| Crystal | Space group | Case | Functional | Remark | Result | experiment |
|---|---|---|---|---|---|---|
| scheelite DyVO4 | - | - | HSE06 | 4f levels left out | calculated minimum vertical gap between the valence and conduction bands 4.36 eV; calculated SOC-corrected band gap 4.35 eV | DyVO4 (I41/amd): band gap = 3.72 eV (powder, diffuse reflectance), band gap = 3.65 eV (powder, diffuse reflectance) |
| MgNi2F6 | No. 136 | temperature: 300, grain: 20 | HSE06 | without scattering by spins | highest principal lattice thermal conductivity at room temperature from the Peierls–Boltzmann equation with the HSE06 hybrid functional 15.62 W m-1 K-1; orientation-averaged phonon thermal conductivity at room temperature excluding phonon-isotope scattering (BTE with the HSE06 hybrid functional) 13.03 W m-1 K-1; κph(300 K) along a from HSE06 Boltzmann transport calculations 11.48 W m-1 K-1; κL along b at room temperature (BTE, HSE06) 11.48 W m-1 K-1; κL,c (300 K, BTE, HSE06) 15.62 W m-1 K-1 | - |
| ZrCoP | No. 62 | - | r2SCAN | - | ρ 7.27 g/cc; energy relative to competing phases -66 meV per atom; cohesive energy per atom 5.74 eV atom⁻¹; electronic density of states at the Fermi level N(EF) 0.14 per eV per atom | - |
| Cr2F5 | C2/c | - | r2SCAN+U | - | cell volume per atom 13 Å³/atom | volume = 12.87 Å³/atom (diffraction) |
| Ta2Al4C5 | No. 166 | - | r2SCAN | - | ρ 7.13 g/cc; energy relative to competing phases 44 meV per atom; cohesive energy per atom 6.56 eV atom⁻¹; electronic density of states at the Fermi level N(EF) 0.13 per eV per atom | - |
| NdCuSn | No. 186 | - | r2SCAN | - | ρ 7.78 g/cc; energy relative to competing phases -48 meV per atom; electronic density of states at the Fermi level N(EF) 0.14 per eV per atom | - |
| LaNb2Ge2 | No. 139 | - | PBEsol | - | pressure coefficient of the highest zone-center phonon frequency 3.22 cm⁻¹ per GPa; mode Grüneisen parameter γi for the highest zone-centre optical mode 1.54; pressure slope dν/dP of the highest-wavenumber Raman band 3.22 cm⁻¹ per GPa; min. mode Gruneisen parameter at Γ (wavenumbers over 50 cm⁻¹) 1.03; bulk modulus K under hydrostatic loading 123 GPa; maximum phonon frequency ω_max at the Gamma point (no NAC) 258 1/cm | - |
| MgAl2GeN4 | Pmn21 | temperature: 300, bands: hse06, carriers: holes, doping: 19 | derived from AMSET without the carriers' screening of phonons (r2SCAN's bands fitted to HSE06's, with spin-orbit coupling), and from the phonons' Boltzmann equation (r2SCAN) | - | peak p-type ZT at room temperature with the calculated lattice thermal conductivity 0.0019 | - |
| 4H-SiC | - | - | r2SCAN | - | λ (r2SCAN, electron doping of 0.1 e/atom) 0.41; logarithmic average phonon frequency ω_log at a doping of 0.1 electrons per atom in r2SCAN 49.4 meV; r2SCAN superconducting transition temperature from anisotropic theory with 0.1 added electrons per atom 2.4 K; r2SCAN-calculated critical temperature for superconductivity at an electron doping level of 0.1 per atom 2.5 K | SiC (phase not stated): superconducting temperature = 1.4 K (B-doped) |
| Ti4In3 | No. 176 | - | r2SCAN | - | shear elastic modulus 43 GPa; E-modulus 111 GPa | - |
| CrVO4-type InPO4 | Cmcm | - | r2SCAN+rVV10 | - | cell volume per atom 12 Å³/atom | volume = 11.75 Å³/atom (diffraction) |
| Sr3Sc4O9 | No. 146 | - | r2SCAN0 | - | magnetic moment per atom 0.0 μ_B/atom | - |